Simulation summary

Compound & Space group & System & Method & Theoretical band gap Eg [eV] & lab value \\
\hline
Cu₂FeSn₄ & I4/mmm, tetragonal & - & DFT-LDA & 0.00 & - \\
KTl2TaSe4 & I-42m & - & DD-r2SCANH & 3.45 & - \\
Ca₂In₄NiPt & Amm2, orthorhombic & - & HSE06 hybrid DFT & 0.00 & - \\
Cd5STe4 & I-4 & +3.38% shear strain between [001] and [110] & AM05 & 0.75 & - \\
F₆RbTa & Fm-3m, cubic & +3% uniaxial strain along [111], other dimensions held & MN12-L & 7.59 & - \\
MgSe₄Tl₂ & P-42m, tetragonal & on the lattice of MgIn2Se4 & HISS & 1.38 & - \\
CdIr3 & Imm2 & - & HSE06 hybrid DFT & 0.00 & - \\
C54-Si₂Ti & - & -2.4% uniaxial strain along [100] & TM & 0.00 & unstrained Si2Ti (Fddd): band gap 0 eV (a metal, no gap) \\
InLaOSe₂ & Aem2, orthorhombic & - & HSE06 hybrid DFT & 1.97 & - \\
PdCo2InSb & P3m1 & - & HSE06 hybrid DFT & 0.00 & - \\
As₂MgO₆ & P-31m, trigonal & -2.4% uniaxial strain along [11-20] & DFT (PBEsol) & 3.31 & - \\
Mg₅PdSn & P4/mmm, tetragonal & - & r2SCAN-L & 0.00 & - \\